Simulation summary

With DFT (r2SCAN), we obtain for ScZn2Al in P4/mmm (on the lattice of ScZn2Ga) an ab-plane electron-phonon resistivity at room temperature of 14.48 μΩ cm, a ρ_ph(300 K) along c of 13.02 μΩ cm, a dimensionless electron–phonon coupling λ_el-ph of 0.443 and an electron mean free path at room temperature of 7.013 nm.
With EV93, we obtain for Ba3ZnO4 in R-3c, #167 a mean high-frequency relative permittivity of 4.100, an orientationally averaged refractive index in the long-wavelength limit of 2.025 and a birefringence n_∥ − n_⊥ relative to the optic axis of -0.047.
With hybrid DFT (HSE06), we obtain for Ti3Pt in P63/mmc, #194 a volume per atom of 16.1 Å³ per atom. Experiment gives Ti3Pt (Pm-3n) a volume of 15.91 Å³/atom (diffraction).
Calculations on GeHfO4 in Cmmm with DFT (LDA) yield a m_h* (harmonic average over directions) of 1.652 m_0.